We ran PBEsol on cubic Na$_{3}$PSe$_{4}$ (I$\bar{4}$3m, cubic) (remark: without LO-TO splitting) and found that its highest zone-center phonon is 402 cm-1.
When Tl$_{2}$In$_{2}$IClBr$_{2}$ (P4mm, tetragonal) is calculated with PBE (remark: without LO-TO splitting), the highest zone-center phonon is 107 cm-1.
We ran PBE on TaHg$_{3}$ (Pm$\bar{3}$m, cubic) (remark: without LO-TO splitting) and found that its highest zone-center phonon is 124 cm-1.
When tetradymite-type Sb$_{2}$SeTe$_{2}$ (R$\bar{3}$m, rhombohedral) (-1.5% uniaxial strain along [11-20]) is calculated with PBE+D3(BJ) (remark: without LO-TO splitting), the highest zone-center phonon is 182 cm-1. Experimentally, unstrained Sb2SeTe2 (rhombohedral tetradymite-type, R-3m) has a highest zone-centre phonon of 168 cm⁻¹ (300 K, polarised micro-Raman).
When ScIn3O6 (R3) is calculated with LDA (remark: without LO-TO splitting), the highest zone-center phonon is 622 cm-1.
When hexagonal BN (-1.6% uniaxial strain along [11-20]) is calculated with GFN1-xTB (tight binding) (remark: without LO-TO splitting), the highest zone-center phonon is 1299 cm-1. In experiments on unstrained BN (hexagonal, P63/mmc), the highest zone-centre phonon is 1370 cm⁻¹ (Lorentz oscillator parameters from literature infrared data).
When CaZnO$_{2}$ (P$\bar{4}$m2, tetragonal) is calculated with rigid-ion Morse (force field) (remark: doubtful: it relaxed to a cell whose proportions differ from the given one's by over 8%; without LO-TO splitting), the highest zone-center phonon is 555 cm-1.
When Ag$_{2}$AuSn (Pmm2, orthorhombic) is calculated with MACE-MPA-0 (machine-learned potential) (remark: without LO-TO splitting), the highest zone-center phonon is 129 cm-1.
When FeCo2Pt3Ni2 (P4mm) is calculated with MACE-MPA-0 (machine-learned potential) (remark: without LO-TO splitting), the highest zone-center phonon is 224 cm-1.
We ran PBEsol on cubic BAs (F$\bar{4}$3m, cubic) (-0.8% biaxial strain in the (001) plane) (remark: without LO-TO splitting) and found that its highest zone-center phonon is 703 cm-1. As measured, unstrained BAs (zinc blende, F-43m) has a highest zone-centre phonon of 697.7 cm⁻¹ (single crystal, Raman spectroscopy).
When ZrIrCo$_{5}$Ge$_{6}$ (Cmm2, orthorhombic) is calculated with PET-OMat-S (machine-learned potential) (remark: without LO-TO splitting), the highest zone-center phonon is 342 cm-1.
We ran PBE on rocksalt InN (Fm$\bar{3}$m, cubic) (on the lattice of HfN) (remark: without LO-TO splitting) and found that its highest zone-center phonon is 363 cm-1. As measured, InN (F-43m) has a highest zone-centre phonon of 457 cm⁻¹ (film, Raman scattering).